Computed values

PBE0@PBE gives beta-NaS ((0001) plane strained biaxially by +1%) a calculated lowest direct band-gap energy E_dir of 3.128 eV.

RS-DDH predicts that trigonal Ga2AlPAs2 (P3m1, No. 156) ((0001) plane strained biaxially by +1.5%) has a calculated lowest direct band-gap energy E_dir of 1.528 eV.

PBEsol predicts that orthorhombic Pb2HfOS3 (Immm, No. 71) has a calculated lowest direct band-gap energy E_dir of 1.230 eV.

Measurements on GeO2 (rutile, P42/mnm) find a band gap of 4.6 eV. HSE06 predicts that cubic GeO2 (Fm-3m, No. 225) has a calculated lowest direct band-gap energy E_dir of 3.188 eV and a relative energy E_rel (reference: Pa-3 structure) of 548.0 meV atom⁻¹.

HSE06 predicts that Rb3Br2Cl (Cmcm) has a calculated lowest direct band-gap energy E_dir of 5.539 eV.

rev-vdW-DF2 predicts that rhombohedral Mg4ZnSe5 (R3m, No. 160) has a calculated lowest direct band-gap energy E_dir of 1.815 eV.

Experimentally, GaSb (sphalerite, F-43m) at ambient pressure has a band gap of 0.72 eV (at Γ). B3PW91 predicts that GaSb (at 3 GPa) has a calculated lowest direct band-gap energy E_dir of 1.375 eV.

In experiments on MgZn2O3 (alloy, P63mc), the band gap is 3.99 eV (film, optical transmission). evGW@r2SCAN predicts that tetragonal MgZn2O3 (I4/mmm, No. 139) (at 6 GPa) (remark: doubtful: differences from other cells or methods may come from unequal k-meshes, smearings or other settings) has a calculated lowest direct band-gap energy E_dir of 5.674 eV.

LC-ωPBE+SOC predicts that InAlAsBi (P2221) (on the lattice of InAlAsSb) has a calculated lowest direct band-gap energy E_dir of 3.971 eV.

HSE06 gives monoclinic KNa2POS3 (Cm, No. 8) ((001) plane strained biaxially by +1.5%) a calculated lowest direct band-gap energy E_dir of 4.373 eV.

HSE06 predicts that antiperovskite Li3SeF has a calculated lowest direct band-gap energy E_dir of 5.149 eV.

LDA predicts that trigonal RbK5P2 (P3m1, No. 156) (remark: doubtful: the gap is so narrow that the bands may be crossed or inverted) has a calculated lowest direct band-gap energy E_dir of 0.207 eV.

r2SCAN gives rhombohedral Ge3SiO8 (R-3, No. 148) a calculated lowest direct band-gap energy E_dir of 2.498 eV.

HSE06 gives K2NaLiTeSe (I212121) a calculated lowest direct band-gap energy E_dir of 3.079 eV.

Measurements on MgZnO2 (alloy, P63mc) find a band gap of 4.5 eV (film). HSE06 gives tetragonal MgZnO2 (I41/amd, No. 141) a calculated lowest direct band-gap energy E_dir of 4.840 eV.

N12-SX gives SnPtS2TeSe (C2/m) (+1.2% uniaxial strain along [010]) a calculated lowest direct band-gap energy E_dir of 1.220 eV.

Measurements on Ba2WO5 (Pnma) find a band gap of 3.9 eV (powder, UV-vis diffuse reflectance). LDA predicts that orthorhombic Ba2WO5 (Pnma, No. 62) has a calculated lowest direct band-gap energy E_dir of 2.816 eV.

rSCAN gives trigonal Sc2InN3 (P-3m1, No. 164) (+1% strain along the [0001] axis, no transverse cell relaxation) a calculated lowest direct band-gap energy E_dir of 2.422 eV.

PBEsol predicts that monoclinic Na2YBiO4 (P2/m, No. 10) has a calculated lowest direct band-gap energy E_dir of 2.338 eV.

r2SCAN predicts that orthorhombic AlGa2NAs2 (Imm2, No. 44) (uniaxial strain ∥ [100]: +0.75%) (remark: doubtful: the gap is so narrow that the bands may be crossed or inverted) has a calculated lowest direct band-gap energy E_dir of 0.111 eV.

TASK gives tetragonal BaMg2P2 (I4/mmm, No. 139) a calculated lowest direct band-gap energy E_dir of 2.265 eV.

HSE06+D3(BJ) predicts that trigonal ZrSnPtS6 (P3m1, No. 156) (under +1.5% shear between [11-20] and [1-100]) has a calculated lowest direct band-gap energy E_dir of 1.857 eV, an elastic strain energy of 0.941 meV atom⁻¹ and a τ_shear of 0.999 GPa.

SCAN predicts that trigonal Li2TiF6 (P-31m, No. 162) has a calculated lowest direct band-gap energy E_dir of 5.225 eV.

HSE06 gives tetragonal Al3NAs2 (I-4m2, No. 119) (uniaxial strain ∥ [110]: +0.75%) a calculated lowest direct band-gap energy E_dir of 1.018 eV.